DFT results

Li3NiCoMnO6 [C2]; BLYP; highest phonon at Γ with LO-TO splitting: 592 cm⁻¹
Heusler Ni2MnIn; r²SCAN+D3; volume: 13.5 Å³/atom [experimental value: volume = 14.01 Å³/atom (diffraction)]
KFeO2 [Pbca, no. 61]; r²SCAN+rVV10; volume: 15.2 Å³/atom [experimental value: volume = 15.55 Å³/atom (diffraction)]
A15 Cr3Ga; B3LYP; volume: 15.8 Å³/atom [experimental value: volume = 12.58 Å³/atom (diffraction)]
rock salt RbI; DFT-r2SCAN; volume: 50.7 Å³/atom [experimental value: volume = 49.21 Å³/atom (diffraction)]
zinc-blende CdSe [F-43m]; rev-vdW-DF2; formation energy: -0.57 eV/atom [experimental value: CdSe (α, P63mc): formation enthalpy = -142 kJ/mol (298.15 K, third-law evaluation of vapour pressures, Knudsen torsion effusion)]
BiTeI [P3m1, no. 156]; DFT-r2SCAN; formation energy: -0.42 eV/atom [experimental value: formation enthalpy = -82.58 kJ/mol (298 K, EMF data of Aliev and Babanly 2008)]
ReCl3 [R-3m, no. 166]; DFT-PBEsol (remark: it relaxed far from the starting structure); volume: 28.7 Å³/atom [experimental value: volume = 26.13 Å³/atom (diffraction)]